DFT results

Formula  Symmetry  Case  Theory  Remark  Calculated energy gap [eV]  experimental value
FeRb2F5  P4/mmm  -  DFT (r2SCAN)  -  2.32  -
Ge3As2Sb  C2/m  +3% biaxial strain parallel to (001), zero out-of-plane strain  DFT-LDA  doubtful: the gap is so narrow that the bands may be crossed or inverted  0.09  -
C16H8Br2As2O2  P2_1/c  -  HSE06+D3  doubtful: the cells may differ in a second way, such as a distortion that only some of them made, so their differences needn't come from the stated change  1.23  -
Hf2ZrVMn2Si4  Cm  +1.6% uniaxial strain along [010]  DFT (PBEsol)  -  0.00  -
Zr27O49  P3m1  -  DFT (r2SCAN)  -  0.18  -
GaS  R-3m  -  HSE06+D3  -  2.58  GaS (3-layer polytype, R-3m): band gap = 2.55 eV (film, room-temperature photoluminescence)
rhombohedral LaFeO3  R-3c  -1% uniaxial strain along [11-20]  PBEsol+DMFT  -  2.66  -
Sr2CoNbO6  Fm-3m  -  r2SCAN+SOC  -  1.46  -
Al4Au3Co  P-3m1  -  HSE12s+SOC  -  0.00  -
K3TeO3F3  R3  +3% biaxial strain in the (0001) plane, other dimensions held  hybrid DFT (HSE06)  -  4.55  -
N  P42/mnm  -  HSE06+D3  -  9.08  N2 (Pa-3): optical gap = 8.5 eV (film, 6 K, VUV absorption)
pyrite-type PdSe2  -  at 4 GPa  PBEsol+DMFT  -  0.00  PdSe2 (orthorhombic, Pbca): band gap = 0.4 eV (polycrystal, thermal gap, p-type)